First-principles data

Pa2O (I41/amd, No. 141) by r2SCAN -> bulk modulus B 136 GPa
Mg2ZnSb2 (P3m1, No. 156) by r²SCAN+rVV10 -> bulk modulus B 51 GPa
CrCoP (Pnma, No. 62) by r2SCAN -> bulk modulus B 176 GPa
LuMgCu (P-62m), no spin by r2SCAN -> bulk modulus B 69 GPa
SrCaAu2Si2 (P-6m2, No. 187) by r2SCAN -> bulk modulus B 69 GPa
EuAgSb (P63/mmc, No. 194) by r2SCAN -> bulk modulus B 49 GPa [measured: bulk modulus 48.9 GPa (hexagonal, Ag site fully occupied, ceramic, ultrasonic sound velocities)]
Ag2CdSe2 (P21, No. 4) by r²SCAN+rVV10 -> bulk modulus B 54 GPa
Ir3Sn (Pm-3m, No. 221) by PBE -> bulk modulus B 257 GPa
HfVN (P4/nmm) by r2SCAN -> bulk modulus B 247 GPa
Ta5V7B8 (Amm2, No. 38) by r2SCAN -> bulk modulus B 271 GPa
RbNb2MoRe3Te6 (Pm, No. 6) by r2SCAN -> bulk modulus B 21 GPa
La5HgN2 (Cmmm) by r2SCAN -> bulk modulus B 66 GPa
LiLuCl2 (P63/mmc, No. 194), no spin by r2SCAN -> bulk modulus B 43 GPa
TiBeP (Pnma, No. 62) by r2SCAN -> bulk modulus B 146 GPa
hexagonal FeGe (P6/mmm) by r2SCAN -> bulk modulus B 116 GPa [measured: bulk modulus 135 GPa (hexagonal kagome parent cell, single crystal, high-pressure single-crystal XRD)]
Mo2OsB2 (P4/mbm, No. 127) by PBE -> bulk modulus B 325 GPa